First-principles data

r2SCAN+rVV10 gives KPdRbS6 in C2/m a theoretical density of 3.20 g cm⁻³ and a cohesion energy of 3.37 eV per atom.
r2SCAN gives Cr3MnNaS6 in C2 a volume of 17.9 Å3/atom.
r2SCAN gives BaO6Ra2Te in Pc a heat of formation of -2.39 eV per atom.
r2SCAN gives Sn3Y5 in P63/mcm a calculated Eg of 0.00 eV.
r2SCAN gives Fe2LiRb2S4 in C2/m a theoretical density of 3.27 g cm⁻³, an energy relative to competing phases of 3 meV atom⁻¹ and a cohesion energy of 3.80 eV per atom.
r2SCAN gives K2RuO3 in Cmcm a volume of 16.5 Å3/atom.
Measurements on Cl2O3Si2 (R-3) find a volume of 20.34 Å³/atom (291 K, diffraction). r2SCAN predicts that Cl2O3Si2 in I213 has a volume of 22.3 Å3/atom.
HSE06 gives AlFO in Pnma a volume of 10.1 Å3/atom.
r2SCAN+U predicts that MnO6SnU in P312 has a largest local moment of 4.12 Bohr magnetons, a magnetic polarization J of 0.52 T and a FM stabilisation energy against the most favourable competing order of 6.5 meV per magnetic atom.
r2SCAN predicts that BaIn2Te4 in I422 has a volume of 38.6 Å3/atom.
r2SCAN predicts that Al5Mn8Ti3 in I4/mmm has a volume of 14.2 Å3/atom.
r2SCAN predicts that HgIn4Na in Pmmm has a theoretical density of 7.31 g cm⁻³, a cohesion energy of 1.93 eV per atom and a N(EF) of 0.44 per eV per atom.
r2SCAN+U predicts that CoLi2O4Tc in P-1 has a volume of 9.3 Å3/atom.
r2SCAN predicts that Fe4Na6O9 in P-1 has a volume of 13.1 Å3/atom.
r2SCAN gives B4O11Sc2Sr2 in P-1 a high-frequency dielectric constant ε∞ (r2SCAN) of 3.17.
r2SCAN gives Mo6NbS8 in R-3 a heat of formation of -0.78 eV per atom.
In experiments on BrCu (F-43m), the volume is 23.03 Å³/atom (diffraction). r2SCAN+D4 predicts that BrCu in P63/mmc has a volume of 21.6 Å3/atom.
r2SCAN+rVV10 gives AuBaBiCa in F-43m (nonmagnetic calculation) a G of 11 GPa and a Young's modulus E of 31 GPa.
r2SCAN gives Ir2MnAl in P4/mmm a magnetization μ_0M (r2SCAN) of 0.00 T.
r2SCAN+U predicts that K2VF5·H2O in C2/c has a calculated minimum direct band gap of 1.83 eV.
HSE06 gives BeKSb in P63/mmc a calculated minimum direct band gap of 1.76 eV.
r2SCAN+rVV10 predicts that Ca4I6O in P63mc has a heat of formation of -2.05 eV per atom.
r2SCAN+U predicts that Cr3Fe2LiO8 in R3m has a theoretical density of 4.64 g cm⁻³.
r2SCAN+rVV10 gives Fe2H4Mg3O8 in P-3m1 a volume of 9.3 Å3/atom.
r2SCAN predicts that LaLuS3 in Cmcm has a calculated Eg of 1.07 eV.
r2SCAN predicts that Co3Si in Fm-3m has a heat of formation of -0.24 eV per atom.
Measurements on Ge2O7Sr2Zn (P-421m) find a band gap of 4.31 eV (powder, 295 K, diffuse reflectance). r2SCAN gives melilite-type Ge2O7Sr2Zn a calculated Eg of 3.77 eV.
r2SCAN+rVV10 gives RbCuSb2Te4 in P21/m a magnetization M of 0.00 μB per atom.
HSE06 predicts that F4LiNi in P-421m has a largest local moment of 0.90 Bohr magnetons, a magnetic polarization J of 0.19 T and a FM stabilisation energy against the most favourable competing order of 0.0 meV per magnetic atom.
HSEsol predicts that NaLi3Cl4 in R-3m has a heat of formation of -1.97 eV per atom.
r2SCAN+rVV10 gives RbK2LuBr6 in P21 a volume of 34.9 Å3/atom.
PBE gives Co3H12Li5 in Im-3m a theoretical density of 2.72 g cm⁻³, an energy relative to competing phases of 32 meV atom⁻¹, a cohesion energy of 2.75 eV per atom and a N(EF) of 0.13 per eV per atom.